Calculated properties

Within DFT-LDA, tetragonal Au5Ba2Ge3 (P-4m2, tetragonal) is found to have a density of states within about 0.4 eV of the Fermi level of 0.344 states/eV per atom.
A (100)-oriented surface of beta-FeBiO3 (film thickness 5.5 Å) was studied in GGA-PBEsol (remark: not the ground state; doubtful), where its surface energy equals 0.60 J/m².
rhombohedral AlLaO3 (R-3c, rhombohedral) was studied in HSE, where its calculated widest gap near the Fermi level equals 5.336 eV and its calculated gap between filled and empty levels equals 5.336 eV. As measured, it has a band gap of 5.6 eV (single crystal, optical measurement).
Within r2SCAN+SOC, S-site Te in orthorhombic HgAgSBr (Pmma, orthorhombic) (1 of 8 replaced) (remark: doubtful: it includes the strain energy of another functional's geometry) is found to have a substitution energy of 0.26 eV.
Within mBEEF, Hf-site Na in monoclinic InTiHf2C (P2/m, monoclinic) (1 of 12 replaced) is found to have a density of states within about 0.4 eV of the Fermi level of 0.595 states/eV per atom.
The (110) surface of CoPt2Ni4 (C2/m) (10.0 Å film) was studied in HISS, where its work function equals 4.36 eV.
A (111)-oriented surface of body-centered cubic V (film thickness 3.4 Å) was studied in r2SCAN-L, where its calculated band gap equals 0.00 eV. In the lab, bulk V (Im-3m) shows a band gap of 0 eV (a metal, no gap).
A (010)-oriented surface of orthorhombic Co3Si (Cmcm, orthorhombic) (film thickness 3.7 Å) was studied in PBEsol+DMFT, where its largest lasting moment of a d shell in the paramagnet equals 1.639 μB and its largest instantaneous moment of a d shell equals 1.865 μB.
Within rev-vdW-DF2, the (010) surface of Ni2AlP (P21/c) (8.2 Å film) (remark: doubtful: it includes the strain energy of another functional's geometry) is found to have a surface energy of 1.71 J/m².
Within GGA-PBEsol, a (10-10)-oriented surface of hexagonal CoFe3Ta2 (P6_3/mmc, hexagonal) (film thickness 8.1 Å) is found to have a surface energy of 3.30 J/m².
An ultrathin sheet of monoclinic CuSO4 (P2_1/m, monoclinic) (3-layer-thick film) was studied in r2SCAN+D3(BJ) (remark: not the ground state), where its largest spin moment on one atom equals 0.671 μB.
hexagonal close-packed Ru was studied in vdW-DF-C09, where its density of states within about 0.4 eV of the Fermi level equals 0.819 states/eV per atom.